trigonal PbCd2S2Se (space group P3m1) by LDA → calculated minimum direct band gap 1.218 eV
trigonal ordered Sc0.25Al0.75N (space group P3m1), under 8 GPa by TPSS → calculated minimum direct band gap 3.142 eV
tetragonal ordered GaP0.4As0.6 (space group I-4m2), -1.6% isotropic strain within the (001) plane by PBE → calculated minimum direct band gap 0.634 eV; vs observed: unstrained GaP0.4As0.6 (alloy, F-43m): band gap 1.91 eV (300 K)
HfSnGe2O8 (space group I-4m2) by LDA → calculated minimum direct band gap 2.487 eV
orthorhombic Ta2O5 (space group Pmmn), +1.5% uniaxial strain parallel to [010] by GLLB-SC (remark: doubtful: the cell may not be fully relaxed) → calculated minimum direct band gap 4.977 eV; vs observed: unstrained Ta2O5 (Amm2): band gap 4.0 eV (powder, diffuse reflectance)
hexagonal SrZrO3 (space group P6_3/mmc) by AM05 → calculated minimum direct band gap 3.366 eV
InGaAl2N4 (space group P3m1) by GW (G0W0@PBE) → calculated minimum direct band gap 2.155 eV
OsSe2 (space group Pnnm) by HSEsol → calculated minimum direct band gap 1.165 eV
tetragonal Ti2Pt2GeSi (space group P-4m2), +1.5% isotropic strain within the (001) plane by PW91 → calculated minimum direct band gap 0.807 eV
rhombohedral B2CS (space group R3m), under 4.5 GPa by r²SCAN → calculated minimum direct band gap 3.347 eV
orthorhombic Hf2GeSiO8 (space group Cmm2), under +5.4% shear between [001] and [100] by HSE06@PBE → calculated minimum direct band gap 4.655 eV
trigonal Cd5HgS3Se3 (space group P3m1) by HSE06 → calculated minimum direct band gap 1.155 eV
monoclinic Ga5AlAs6 (space group Cm), +0.75% isotropic strain within the (001) plane by HSE06@PBE → calculated minimum direct band gap 0.916 eV
orthorhombic La4N2O3 (space group Pnnm) by HSE06 → calculated minimum direct band gap 3.303 eV
ScInGa2O6 (space group R3) by PBE0 → calculated minimum direct band gap 5.446 eV
trigonal In2AlSb3 (space group P3m1) by B3LYP → calculated minimum direct band gap 1.295 eV
Ge3Si (space group R-3m) by PBE → calculated minimum direct band gap 0.335 eV
wurtzite CdSe (space group P63mc), +1% uniaxial strain along [0001] by GW (G0W0@LDA) → calculated minimum direct band gap 1.007 eV; vs observed: unstrained CdSe (P63mc): band gap 1.7 eV (bulk)
NaNbO2 (space group P63/mmc) by optB88-vdW → calculated minimum direct band gap 1.611 eV
monoclinic SnGe3SSe3 (space group Pm), -1.5% uniaxial strain parallel to [001] by HSE06@PBE → calculated minimum direct band gap 1.340 eV
hexagonal InGaSSe (space group P-6m2), -1% isotropic strain within the (0001) plane by PBE+D3(BJ) → calculated minimum direct band gap 0.811 eV
cubic LaPb2TaO6 (space group Fm-3m) by LDA → calculated minimum direct band gap 1.538 eV
tetragonal Pb2ZrTiO6 (space group I4/m) by r²SCAN → calculated minimum direct band gap 2.639 eV
rhombohedral GaAl3As3Sb (space group R3m) by r²SCAN → calculated minimum direct band gap 0.561 eV
monoclinic ordered Sc0.5In0.5N (space group C2/m) by PBEsol → calculated minimum direct band gap 1.438 eV
rhombohedral ordered AlP0.5As0.5 (space group R3m), -3% isotropic strain within the (0001) plane by HSE06 → calculated minimum direct band gap 2.834 eV
trigonal PbSbAsO6 (space group P312), +1.2% isotropic strain within the (0001) plane by PBEsol → calculated minimum direct band gap 2.173 eV
AlBAs2 (space group I212121), -3% uniaxial strain along [001], other dimensions held by HSE06@PBE → calculated minimum direct band gap 1.249 eV
monoclinic Cs2SnPbCl3Br3 (space group Pm), under 4.5 GPa by HSE06@PBE → calculated minimum direct band gap 1.727 eV
rhombohedral Cs4HfZrI12 (space group R-3m), +1% isotropic strain within the (10-10) plane by PBEsol → calculated minimum direct band gap 1.748 eV
rhombohedral Li7Ag2N3 (space group R-3m) by PBE0@PBE → calculated minimum direct band gap 2.894 eV
LiScS2 (space group P3m1), on the lattice of LiAlS2 by PBE → calculated minimum direct band gap 2.338 eV